Simulation summary

C6H8N2O2 [P2_1/c], +1.2% biaxial strain in the (001) plane by r2SCAN+D3(BJ) -> V/N 8.5 Å^3/atom; vs experimental value: unstrained C6H8N2O2 (P21/c): volume 9.13 Å³/atom (100 K, diffraction)
NpGa6 [P4/mmm] by DFT (LDA) -> V/N 27.4 Å^3/atom
RbAg2TlSe2 [C2/m] by hybrid DFT (HSE06) -> V/N 28.7 Å^3/atom
Sr2Rh3Pt [R-3m], at 2.5 GPa by DFT-PBEsol -> V/N 18.5 Å^3/atom
KMgBiI6 [P312], at 3 GPa by hybrid DFT (HSE06) -> V/N 38.0 Å^3/atom
Pb4Zn2N2AsP [Pm] by DFT (r2SCAN) -> V/N 23.1 Å^3/atom
Cu2GeSSe2 [Cmc2_1] by PET-MAD-S 1.6 (machine-learned potential) -> V/N 20.4 Å^3/atom
Fe2Te3 [R-3] by DFT-PBEsol -> V/N 19.9 Å^3/atom
In3Al5P6As2 [R3m] by DFT-PBEsol -> V/N 22.9 Å^3/atom
V3Si5C8 [P3m1] by DFT-PBEsol -> V/N 10.7 Å^3/atom
BiTe [P6_3/mmc] by DFT-PBEsol -> V/N 31.7 Å^3/atom; vs experimental value: BiTe (P-3m1): volume 33.94 Å³/atom (diffraction)
Ba2NbO4 [I4/mmm] by DFT (r2SCAN) -> V/N 16.1 Å^3/atom
B2 CoGa [Pm-3m], at 10 GPa by hybrid DFT (HSE06) -> V/N 10.9 Å^3/atom; vs experimental value: CoGa (Pm-3m) at ambient pressure: volume 11.92 Å³/atom (diffraction)
WPd [P4/nmm] by hybrid DFT (HSE06) -> V/N 15.4 Å^3/atom
ordered Hg0.25Zn0.75S0.75Te0.25 [R3m], -0.8% biaxial strain in the (0001) plane by Stillinger-Weber (force field) -> V/N 22.9 Å^3/atom
FeCo3Pd [P1], P1 order by MACE-MPA-0 (machine-learned potential) -> V/N 12.2 Å^3/atom